1. ordered ZrTa0.5Nb0.5N2 (space group No. 10), under an applied pressure of 8 GPa: PET-OMAD-S (machine-learned potential) mean atomic volume 10.8 Å³ per atom
2. TaWSe4 (space group P-3m1), +0.8% uniaxial strain along [1-100]: PBE+D3(BJ) mean atomic volume 20.7 Å³ per atom
3. RuCo (space group No. 164): MACE-MPA-0 (machine-learned potential) mean atomic volume 12.6 Å³ per atom
4. Ca3GeS (space group No. 221): MACE-MPA-0 (machine-learned potential) mean atomic volume 28.5 Å³ per atom
5. YIn3N4 (space group Cmmm), -1.5% biaxial strain in the (100) plane: PBE mean atomic volume 13.2 Å³ per atom
6. CoBi2GeO6 (space group No. 146), under biaxial strain of -2.25% in the (0001) plane: PET-OMat-S (machine-learned potential) mean atomic volume 12.3 Å³ per atom
7. Bi2O2Se (space group No. 139), uniaxially strained by -2.4% along [001]: PET-OMat-S+D3(BJ) (machine-learned potential) mean atomic volume 18.1 Å³ per atom [experimental value: unstrained Bi2O2Se (I4/mmm): volume = 18.49 Å³/atom (diffraction)]
8. ordered W0.5Mo0.5Co3 (space group No. 187), under biaxial strain of +1.6% in the (11-20) plane: PET-OMat-S (machine-learned potential) mean atomic volume 11.7 Å³ per atom